formula  symmetry  system  theory  remark  highest Γ-point phonon frequency [cm^-1]  experiment
Al2In2PAsSb2  Fmm2, orthorhombic  ε = +2% along [100], all other strain components zero  DFT (r2SCAN)  without LO-TO splitting  344  -
BiSAt  P21/m, monoclinic  uniaxial [100] strain of +4.5%  r2SCAN+D3(BJ)  without LO-TO splitting  252  -
TiSi4C5  Cm, monoclinic  -  DFT (PBEsol)  without LO-TO splitting  1059  -
FeMnNi  I4mm, tetragonal  same cell size and shape as FePdNi  DFT (PBEsol)  without LO-TO splitting  251  -
Ag2InSnSb2  R3m, rhombohedral  uniaxial [0001] strain of -0.75%  DFT (PBEsol)  without LO-TO splitting  137  -
rhombohedral double perovskite Ba2BiSbO6  -  -  DFT (PBEsol)  without LO-TO splitting  656  -
WVTe4  P-6m2  -  r2SCAN+rVV10  without LO-TO splitting  306  -
RbMgAuSe2  Cmme, orthorhombic  -  DFT (r2SCAN)  without LO-TO splitting  332  -
Ti2WAl3  Cmmm, orthorhombic  -  DFT (r2SCAN)  without LO-TO splitting  343  -
CrNi2Pd  P4/mmm, tetragonal  -  DFT (r2SCAN)  without LO-TO splitting  266  -
Li3Tl  Fm-3m, cubic  P = 4.5 GPa  rVV10  without LO-TO splitting  387  -
CsPdH3  P63/mmc  -  DFT (r2SCAN)  without LO-TO splitting  1442  -
Hf2NbC3  P-3m1, trigonal  -  MACE-MPA-0 (machine-learned potential)  without LO-TO splitting  639  -
ZnSnAsSb  Cc, monoclinic  -  PET-MAD-S 1.6 (machine-learned potential)  without LO-TO splitting  233  -
Au2Ag8InSb  C2/m, monoclinic  -  DFT (r2SCAN)  without LO-TO splitting  153  -
orthorhombic tridymite (SiO2)  C2221, orthorhombic  biaxially strained by +1% in the (001) plane  DFT (PBEsol)  without LO-TO splitting  1233  unstrained SiO2 (P42/mnm): highest zone-centre phonon 966.2 cm⁻¹ (Raman)
BeCu2SiSe4  I-42m, tetragonal  -  DFT (PBEsol)  without LO-TO splitting  510  -
Ti2ZnGa  P4/mmm  -  DFT (PBEsol)  without LO-TO splitting  321  -
LaAlSe2  P21, monoclinic  -  DFT (r2SCAN)  without LO-TO splitting  322  -
Cu2HgSnSTe3  Cm, monoclinic  P = 4.5 GPa  DFT (r2SCAN)  without LO-TO splitting  322  -
CsO  Cmce, orthorhombic  ε = +2.25% along [010], all other strain components zero  DFT (r2SCAN)  without LO-TO splitting  818  unstrained CsO (Immm): highest zone-centre phonon 742 cm⁻¹ (by Raman scattering)
AgZn2I5  P1, triclinic  -  DFT (PBEsol)  without LO-TO splitting  209  -
YGaSe3  R3m, rhombohedral  -  MACE-MPA-0+D3(BJ) (machine-learned potential)  without LO-TO splitting  285  -
Gd2Ru3Pt  R-3m, rhombohedral  -  SevenNet-0 (machine-learned potential)  without LO-TO splitting  253  -